First-principles data

AgInTe3Zn(001) slab [I-42d]; r2SCAN+rVV10; γ_surf: 0.46 J/m2
GeMnRh [Ima2]; r2SCAN; imaginary part of the interband dielectric function averaged over 800–2500 nm: 29.7; average 700–1350 nm optical absorption per particle volume for a small spherical nanoparticle in water: 4.4 μm² per μm³; average 400–700 nm optical absorption per particle volume for a small spherical nanoparticle in water: 12.2 μm² per μm³
O3PbRb2 [Cmc21]; a learned potential, harmonic, on a structure that the potential relaxed and DFT didn't; MLIP-predicted lowest ω_opt(Γ) (< 0 if imaginary): 68 cm-1; maximum phonon frequency at Γ from a machine-learned interatomic potential (no NAC): 614 cm-1; lowest vibrational wavenumber among modes that double the unit cell (machine-learned force field, negative when imaginary): 30 cm-1; most negative phonon frequency (MLIP, 0 if no imaginary modes): 0 cm-1; highest phonon wavenumber calculated with a machine-learning force field: 632 cm-1; average phonon frequency from a machine-learning interatomic potential: 222 cm-1
beta-K2SO4-type rubidium tetrabromozincate; HSE06; computed minimum direct band gap: 4.94 eV; computed band-gap energy (incl. SOC): 4.84 eV
AsIn3Se6 [P-1]; r2SCAN+rVV10; mean atomic volume: 27.3 Å3/atom
O4Rb2Zn3(221) slab [C2/c]; r2SCAN; γ_surf: 0.56 J/m2
Be2TlZr2 [P4/mbm]; r2SCAN; formation energy per atom: -0.23 eV atom⁻¹
IrMo3 [Pm-3n]; r2SCAN, from the Fermi surface; mean plasma frequency: 4.32 eV
Cr2O8SeSn [Cmmm], temperature: 300; HSE06; relative contribution of four-phonon processes to the scattering of heat-carrying modes at 300 K, from the Boltzmann transport equation with HSE06: 4.0 %; mean free path above which phonons carry half of the heat at 300 K (Boltzmann transport, HSE06): 94.1 nm
BaSbTe3 [P212121]; r2SCAN+rVV10; lowest optical phonon frequency: 24 cm-1; maximum zone-center phonon frequency with LO-TO splitting: 165 cm-1
LaMgNaO6W(001) slab [C2/m]; r2SCAN; IP: 5.67 eV
brownmillerite In2O5Sr2 [Ima2]; r2SCAN; maximum directional lattice thermal conductivity at 300 K from the Boltzmann transport equation with r2SCAN: 2.60 W/mK; average LTC at 300 K excluding isotope scattering, from r2SCAN Boltzmann transport calculations: 2.50 W/mK; r2SCAN BTE 4ph share of heat-carrying phonon scattering at T = 300 K: 8.4 %; r2SCAN BTE mean free path Λ50 at 50% thermal conductivity accumulation at 300 K: 28.9 nm; r2SCAN-BTE κl ∥ a at 300 K: 2.39 W/mK; b-axis lattice thermal conductivity at 300 K from the Boltzmann transport equation with r2SCAN: 2.50 W/mK
gadolinium disulfide (GdS2) [P21/c]; r2SCAN+rVV10; formation energy per atom: -2.02 eV atom⁻¹
CaLa2Te4(211) slab [I-42d]; r2SCAN+rVV10 (remark: perhaps lowered by a distortion); γ_surf: 0.64 J/m2
BiLi2Ni3O8 [P4332]; r2SCAN+U; largest atomic magnetic moment: 1.03 Bohr magnetons; magnetic polarization J: 0.24 T; FM stabilisation energy against the most favourable competing order: 3 meV per magnetic atom
AsO10V3 [P-1]; r2SCAN+U; formation energy per atom: -2.01 eV atom⁻¹
TaW2(113) slab [Fmmm]; r2SCAN+rVV10; vacuum work function: 4.88 eV
Ti3SnO8 [Cmmm]; r2SCAN; net magnetic moment μ: 0.00 μ_B/atom
Al2GeMgN4 [I-42m]; DD-r2SCANH with spin-orbit coupling; DD-r2SCANH minimum direct gap minus fundamental gap: 0.00 eV
Ga2Hf3N [P4132]; r2SCAN; mean atomic volume: 15.8 Å3/atom
InSe2 [C2/m]; r2SCAN+rVV10 (remark: without LO-TO splitting); highest Γ-point phonon frequency: 264 cm-1
Sr2CuGeSi2 [Fmmm]; r2SCAN; net magnetic moment μ: 0.00 μ_B/atom
AsInS3 [Cmc21]; HSE06+D3; computed minimum direct band gap: 2.00 eV; density: 4.58 g/cc; E_hull (compound itself excluded from the hull): 31 meV atom⁻¹
InO6Y3 [R-3]; TASK; computed difference between the minimum direct gap and the fundamental gap with the TASK functional: 0.22 eV
YPdAl [Pnma]; r2SCAN; electron group velocity at the Fermi surface: 4.52 10⁵ m/s
InNaSe2(10-11) slab [R-3m]; r2SCAN; γ_surf: 0.40 J/m2
Ge2HfZr2 [P4/mbm]; r2SCAN; rigidity modulus: 89 GPa; Young's modulus: 218 GPa
Co3Sc2Ta [Cmmm]; r2SCAN; formation energy per atom: -0.30 eV atom⁻¹
C2CaNiO6 [R-3]; r2SCAN+U (remark: without LO-TO splitting); highest Γ-point phonon frequency: 1437 cm-1
chalcopyrite AgGaSe2 [I-42d]; r2SCAN+rVV10; mean atomic volume: 24.5 Å3/atom [experiment: volume = 24.26 Å³/atom (diffraction)]
CSnTh3 [Cmcm]; r2SCAN; density: 10.46 g/cc; E_hull (compound itself excluded from the hull): 30 meV atom⁻¹; cohesive energy Ec: 6.23 eV atom⁻¹; N(EF): 0.74 per eV per atom
GaHfNi [P-62m]; r2SCAN; density: 11.24 g/cc; E_hull (compound itself excluded from the hull): -66 meV atom⁻¹; cohesive energy Ec: 5.31 eV atom⁻¹; N(EF): 0.25 per eV per atom